DFT results

Sr2Pd2Al (space group No. 71)
functional: r2SCAN
calculated density: 5.58 g/cm^3
E_hull (compound itself excluded from the hull): 17 meV per atom
crystal binding energy relative to isolated atoms: 3.75 eV/atom
total DOS at the Fermi energy: 0.39 per eV per atom

ZrBeP2 (space group No. 122)
functional: r2SCAN
bulk modulus B: 75 GPa

AuHgCd (space group No. 156)
functional: r²SCAN+rVV10
formation enthalpy: 0.00 eV/atom

Mn5RuAl3B6 (space group No. 38)
functional: r2SCAN
maximum local moment m_max: 2.36 Bohr magnetons
μ_0M_s: 0.00 T
Fermi-level spin polarization magnitude: 0.00 %
ferromagnetic stabilization energy relative to the lowest competing magnetic order: -139 meV per magnetic atom

orthorhombic Bi2SiO5 (space group No. 36), gap: G0W0, wavelength: 193, period: 100, width: 30, height: 150
functional: Meep, on r²SCAN+rVV10 with the gap of G0W0 from r²SCAN
WGP extinction ratio at 193 nm: 20.0 dB
pass-axis transmittance of the wire grid at 193 nm: 6 %

Ni2Rh2Ir (space group No. 12)
functional: LDA
shear modulus μ: 147 GPa
modulus of elasticity in tension: 382 GPa

KBaSb (space group No. 216), (111) face
functional: r2SCAN
remark: may be polar
γ_surf: 0.32 J/m2

Ta3V5O20 (space group No. 1)
functional: r²SCAN+U
static dielectric constant ε0: 38.2

YAG (Y3Al5O12) (space group No. 230), temperature: 600
functional: Boltzmann equation in r²SCAN
Tr(κL)/3 (r2SCAN, T = 600 K): 5.1 W/(m K)
r2SCAN BTE phonon thermal conductivity κph in the direction of poorest heat conduction at 600 K: 5.05 W/(m K)
ratio of largest to smallest principal lattice thermal conductivity at 600 K from the phonon Boltzmann equation at the r²SCAN level: 1.00
r2SCAN BTE mode-averaged phonon linewidth normalized by frequency at 600 K: 2.80 %
Wigner coherence term as a fraction of the total lattice thermal conductivity at 600 K (r2SCAN, Boltzmann transport): 28.00 %

TaNbSiTe4 (space group No. 14)
functional: HSE06
calculated minimum direct band gap: 0.58 eV

TiNbRu2 (space group No. 221)
functional: r2SCAN
calculated VBM–CBM gap: 0.00 eV

Lu2O2S (space group No. 164), temperature: 300, grain: 20
functional: Boltzmann equation in PET-MAD, on a structure that the potential relaxed and DFT didn't
orientationally averaged κph at T = 300 K from the BTE with MLIP force constants: 14.75 W/(m K)
lattice contribution to the thermal conductivity at 300 K, maximum over all directions (Boltzmann transport, machine-learnt potential): 16.95 W/(m K)
Boltzmann-transport lattice thermal conductivity κl along the poorest-conducting direction at 300 K from a machine-learned force field: 10.34 W/(m K)
highest-to-lowest directional ratio of lattice thermal conductivity κl at 300 K obtained by solving the BTE with a machine learning potential (MLP): 1.64
MLIP-BTE average κ_lat at 300 K with no isotope scattering: 14.79 W/(m K)
mode-averaged relative phonon linewidth ⟨Γ/ω⟩ (MLFF + BTE, 300 K): 1.20 %

PtHf11S24 (space group No. 162)
functional: HSE06+D3
cell volume per atom: 21.0 Å³/atom

NiSn(BO3)2 (space group No. 148), element: Sn
functional: harmonic phonons (r²SCAN+U, with PBEsol+U's Born charges)
r2SCAN+U frequency of the lowest zone-center optical mode (imaginary reported as negative): 205 1/cm
max. phonon frequency at q = 0 (r2SCAN+U, without NAC): 1248 1/cm
r2SCAN+U frequency of the lowest cell-doubling zone-boundary phonon (imaginary modes listed as negative): 105 1/cm
largest imaginary phonon frequency (r2SCAN+U, reported as negative, 0 if none): 0 1/cm
highest r2SCAN+U phonon frequency: 1389 1/cm
r²SCAN+U mean phonon frequency ⟨ω⟩: 547 1/cm

Ca2RuC18H18Br6 (space group No. 147)
functional: r²SCAN+rVV10
shear modulus μ: 31 GPa
modulus of elasticity in tension: 76 GPa

Hf4C3Cl2 (space group No. 164)
functional: r²SCAN, for the best-conducting or the mean polarisation
remark: above a zero of ε1 at 1.95 eV that is too damped to count
first plasmon energy Ep (best-conducting or mean polarisation): 21.59 eV

Cs2Rb4Mn2O5 (space group P42/mnm), (111) surface
functional: r²SCAN+U
ionization potential (IP): 1.44 eV

Ca2CuWO6 (space group P-1)
functional: r²SCAN+U
shear modulus μ: 64 GPa
modulus of elasticity in tension: 166 GPa

Ge2Te3 (space group No. 166)
functional: PBEsol
cell volume per atom: 26.2 Å³/atom

Sc3NbAs4 (space group No. 194)
functional: PBEsol
calculated density: 5.75 g/cm^3
E_hull (compound itself excluded from the hull): 58 meV per atom
total DOS at the Fermi energy: 0.07 per eV per atom

(SF3)(BF4) (space group Cmc21)
functional: r²SCAN+rVV10
cell volume per atom: 14.7 Å³/atom
experimental value: (SF3)(BF4) (Pnma): volume 13.77 Å³/atom (diffraction)

ordered CuIn0.5Ga0.5O2 (space group No. 164)
functional: HSE06
smallest HSE06 direct gap between the first and second conduction bands near the band edge (up to 5 eV): 1.00 eV
limited electron density-of-states effective mass (HSE06): 0.46 m₀

CoIr2S4 (space group Fd-3m)
functional: HSE06
calculated minimum direct band gap: 1.53 eV

ZnBe2Te3 (space group No. 156), temperature: 300
functional: Boltzmann equation in PET-MAD, on a structure that the potential relaxed and DFT didn't
orientationally averaged κph at T = 300 K from the BTE with MLIP force constants: 24.51 W/(m K)
lattice contribution to the thermal conductivity at 300 K, maximum over all directions (Boltzmann transport, machine-learnt potential): 26.91 W/(m K)
Boltzmann-transport lattice thermal conductivity κl along the poorest-conducting direction at 300 K from a machine-learned force field: 19.72 W/(m K)
highest-to-lowest directional ratio of lattice thermal conductivity κl at 300 K obtained by solving the BTE with a machine learning potential (MLP): 1.36
MLIP-BTE average κ_lat at 300 K with no isotope scattering: 27.39 W/(m K)
mode-averaged relative phonon linewidth ⟨Γ/ω⟩ (MLFF + BTE, 300 K): 0.60 %

AuInSiTe4 (space group I-4)
functional: r2SCAN
formation enthalpy: -0.23 eV/atom

BiRhS (space group P213)
functional: r²SCAN+rVV10
cell volume per atom: 19.4 Å³/atom

K8Sr4Hg4BiSb3As4 (space group No. 6)
functional: r²SCAN+rVV10
modulus of elasticity in tension: 42 GPa

MgMnF4 (space group P21/c)
functional: r²SCAN+U
shear modulus μ: 40 GPa
modulus of elasticity in tension: 105 GPa

SnTe (space group P63mc)
functional: r²SCAN+rVV10
cell volume per atom: 32.8 Å³/atom
experimental value: SnTe (Fm-3m): volume 31.45 Å³/atom (diffraction)

Sc2WOs3 (space group No. 194), (10-12) face
functional: LDA
γ_surf: 2.75 J/m2

CsNbW2Se6 (space group No. 189)
functional: r²SCAN+rVV10
calculated VBM–CBM gap: 1.30 eV

CaYHf2N4 (space group No. 74)
functional: r²SCAN, from the optical spectrum
intraband plasma frequency: 4.90 eV